DFT results

CdI2-type HfS₂, +1.12% shear strain between [1-100] and [0001] by LAK -> calculated smallest direct gap 2.365 eV
GaInN₂ [R3̄m] by r2SCAN+rVV10 -> volume 11.0 Å³ per atom
CV [Fm3̄m], on the lattice of NbC by GGA-PBEsol -> calculated band gap 0.00 eV [measured: unstrained CV (NaCl type, Fm-3m): band gap = 0 eV (a metal, no gap)]
R8 Si [R-3], -2% biaxial strain in the (0001) plane by PET-MAD-S 1.6 (machine-learned potential) (remark: without LO-TO splitting) -> top optical phonon 505 cm⁻¹ [measured: unstrained Si (diamond cubic, Fd-3m): highest zone-centre phonon = 520.4 cm⁻¹ (Raman spectroscopy)]
Al₂Li [Fm3̄m] by RPBE -> volume 18.4 Å³ per atom
NbSe₂, two-dimensional crystal by GGA-PBE -> mean distance to the nearest neighbour 2.613 Å, height between the outermost atoms 3.340 Å, lattice constant a 3.480 Å, mean distance from the Nb site to its 6 nearest neighbours 2.613 Å
Mo6PtAl [P-4m2], -1.5% uniaxial strain along [100] by EAM (force field) -> energy relative to the unstrained cell 3.861 meV/atom, uniaxial stress, positive in tension -5.103 GPa
Sb₂Te₃ [R3̄m], +3% biaxial strain in the (0001) plane by LDA -> lowest optical phonon at the zone centre (negative if imaginary) 52.44 cm⁻¹